| formula | space group | system | method | mean atomic volume [Å3/atom] | expt. |
|---|---|---|---|---|---|
| Ti₃Mo₄ | I4/mmm, no. 139 | - | optPBE-vdW | 16.2 | - |
| Pt₂AgCu₃ | P4/mmm, no. 123 | - | PET-OMat-S (machine-learned potential) | 14.1 | - |
| C2H6O6 | P21/c | at 6 GPa | PET-MAD-S 1.6+D3(BJ) (machine-learned potential) | 6.8 | C2H6O6 (P21/c) at ambient pressure: volume 8.73 Å³/atom (100 K, diffraction) |
| Cd₃HgTe₄ | Pc, no. 7 | - | Stillinger-Weber (force field) | 33.9 | - |
| NS₂ | P1̄, no. 2 | at 4.5 GPa | r2SCAN+D3(BJ) | 15.4 | - |
| WAlO4 | Cmmm | -0.75% biaxial strain in the (001) plane | GGA-PBEsol | 9.8 | unstrained WAlO4 (C2/m): volume 9.78 Å³/atom (diffraction) |
| C38-type manganese aluminum germanide | - | -0.5% uniaxial strain along [100] | PET-OMat-S (machine-learned potential) | 14.8 | unstrained MnAlGe (P4/nmm): volume 15.15 Å³/atom (diffraction) |
| CoCu | Pmma, no. 51 | at 20 GPa | r²SCAN | 10.3 | - |
| TiPdGe | Pnma, no. 62 | at 5 GPa | GGA-PBEsol | 14.8 | TiPdGe (P-62m) at ambient pressure: volume 15.52 Å³/atom (293 K, diffraction) |
| Mg3Ag2P2S | P4/mmm | at 4 GPa | PET-OMAD-S (machine-learned potential) | 16.8 | - |
| TiTe₃ (titanium tritelluride) | P4/mmm, no. 123 | - | r²SCAN | 28.9 | - |
| Al₂Ir | I4₁/amd, no. 141 | - | r²SCAN | 15.5 | - |